{"formula": "intermetallic In2Al", "sg": "P4/mmm, #123", "xc": "GGA-PBEsol", "average volume per atom [Å^3/atom]": 23.5}
{"formula": "WAlSe4", "sg": "Cmmm", "xc": "HSE03", "average volume per atom [Å^3/atom]": 22.4}
{"formula": "lead tin sulfide (Pb3SnS4)", "sg": "R-3m, #166", "case": "+2.4% equibiaxial strain in (0001)", "xc": "SevenNet-0 (machine-learned potential)", "average volume per atom [Å^3/atom]": 27.0}
{"formula": "STe2Zr", "sg": "P21/m, #11", "xc": "rVV10", "average volume per atom [Å^3/atom]": 26.7}
{"formula": "zinc sulfide (ZnS)", "sg": "P3m1, #156", "case": "-1% equibiaxial strain in (10-10)", "xc": "r²SCAN", "average volume per atom [Å^3/atom]": 19.3, "measured": "unstrained ZnS (10-layer polytype, P63mc): volume = 19.76 Å³/atom (diffraction)"}
{"formula": "cesium scandium sulfide (CsScS2)", "sg": "R-3m, #166", "xc": "SevenNet-l3i5 (machine-learned potential)", "average volume per atom [Å^3/atom]": 26.1}
{"formula": "YScO3", "sg": "Imma", "case": "at 15 GPa", "xc": "DFT-LDA", "average volume per atom [Å^3/atom]": 11.1}
{"formula": "calcium gold phosphide (Ca2AuP)", "sg": "R3m, #160", "xc": "r²SCAN", "average volume per atom [Å^3/atom]": 27.1}
{"formula": "Ca6SSeTe4", "sg": "C2/m, #12", "xc": "PET-MAD-S 1.6 (machine-learned potential)", "average volume per atom [Å^3/atom]": 29.7}
{"formula": "F6PTl", "sg": "R-3m, #166", "case": "-0.8% equibiaxial strain in (0001)", "xc": "optB88-vdW", "average volume per atom [Å^3/atom]": 14.6, "measured": "unstrained F6PTl (Pa-3): volume = 15.64 Å³/atom (diffraction)"}
{"formula": "intermetallic Au2InSn3", "sg": "P-4m2, #115", "xc": "optB88-vdW", "average volume per atom [Å^3/atom]": 25.8}
{"formula": "intermetallic BaPtZn", "sg": "P-6m2, #187", "xc": "DFT-LDA", "average volume per atom [Å^3/atom]": 24.3}